First-principles data

Q: What does AM05 give for Ag3VTe4 [P-43m] (+2% biaxial strain in the (110) plane)?
A: The V/N is 32.3 Å^3/atom.

Task: estimate the HISS result for cubic trihafnium tetranitride (+3% uniaxial strain along [110]).
Answer: V/N 10.8 Å^3/atom
As measured, unstrained Hf3N4 (I-43d) has a volume of 10.75 Å³/atom (diffraction).

Task: estimate the r²SCAN result for IrPdNi2Si2 [P4mm].
Answer: V/N 12.3 Å^3/atom

Task: estimate the HSE06 result for ZnInGaGeN4 [Pm].
Answer: V/N 12.4 Å^3/atom

Q: What does HSE06 give for Ca4Pd [Pm-3m]?
A: The V/N is 37.7 Å^3/atom.

Q: What does PBEsol give for La3TlIn [Imm2]?
A: The V/N is 30.9 Å^3/atom.

Q: What does HISS give for Sc3C2 [R-3m]?
A: The V/N is 16.9 Å^3/atom.

Q: What does PBEsol give for CaAlSi [I41md]?
A: The V/N is 21.5 Å^3/atom.

Task: estimate the EAM (force field) result for Zr3Ti2Ag [P4/mmm].
Answer: V/N 20.3 Å^3/atom

Task: estimate the r²SCAN result for Rb2Ca2SbBi [P4mm].
Answer: V/N 42.1 Å^3/atom

Task: estimate the optPBE-vdW result for germanium(IV) selenide (GeSe2) [P63mc] (-1.5% biaxial strain in the (0001) plane).
Answer: V/N 23.8 Å^3/atom

Task: estimate the r2SCAN+D3(BJ) result for SnPtS2SeTe [P1].
Answer: V/N 23.9 Å^3/atom

Task: estimate the r²SCAN result for Ta3Cu2 [I4/mmm].
Answer: V/N 15.6 Å^3/atom

Q: What does r2SCAN+D3(BJ)-ATM give for In7NAs6 [R3]?
A: The V/N is 25.9 Å^3/atom.

Task: estimate the PET-OMat-S+D3(BJ) (machine-learned potential) result for RbKCu2Se2 [P-3m1].
Answer: V/N 24.2 Å^3/atom

Task: estimate the LDA result for Mg3ZnO4 [P-6m2].
Answer: V/N 10.7 Å^3/atom

Task: estimate the r2SCAN+rVV10 result for BaNi3 [R-3m] (-1% uniaxial strain along [0001]).
Answer: V/N 18.7 Å^3/atom

Task: estimate the rev-vdW-DF2 result for InGa3AlAs5 [R3m].
Answer: V/N 24.9 Å^3/atom

Q: What does LDA give for NbSnS2Se2 [P-3m1] (+2.4% biaxial strain in the (0001) plane)?
A: The V/N is 21.6 Å^3/atom.

Q: What does HISS give for YNiHgSi2 [I-4m2]?
A: The V/N is 17.1 Å^3/atom.

Task: estimate the LAK result for NaLuO2 [I41/amd].
Answer: V/N 13.0 Å^3/atom

Q: What does PBEsol give for GeF3 [Fm-3m]?
A: The V/N is 16.3 Å^3/atom.

Q: What does PBEsol give for RaMgPH [P3m1] (-1% biaxial strain in the (0001) plane)?
A: The V/N is 21.7 Å^3/atom.

Task: estimate the r²SCAN result for TiZrTa2Ge2 [I4mm].
Answer: V/N 17.9 Å^3/atom

Task: estimate the HSE06 result for NbRhNi [P63/mmc].
Answer: V/N 13.7 Å^3/atom

Q: What does r2SCAN+D3(BJ)-ATM give for Ti4S5Te3 [P3m1] (-1.2% uniaxial strain along [11-20])?
A: The V/N is 22.4 Å^3/atom.

Task: estimate the PBEsol result for Sr2PtSe [P4/mmm].
Answer: V/N 28.7 Å^3/atom

Task: estimate the HSE06 result for Sr3Lu4O9 [R32].
Answer: V/N 15.4 Å^3/atom

Q: What does PBEsol give for potassium hydrogen fluoride (KHF2) [R-3m]?
A: The V/N is 17.0 Å^3/atom.
In experiments on KHF2 (I4/mcm), the volume is 13.68 Å³/atom (diffraction).

Task: estimate the PBEsol result for Co5Pd [P-3m1] (at 15 GPa).
Answer: V/N 10.6 Å^3/atom

Q: What does PBEsol+D3(BJ) give for NaLi2SbBr6 [R-3]?
A: The V/N is 26.2 Å^3/atom.

Task: estimate the r²SCAN result for SnSiO4 [Cmmm] (+2% uniaxial strain along [001]).
Answer: V/N 10.0 Å^3/atom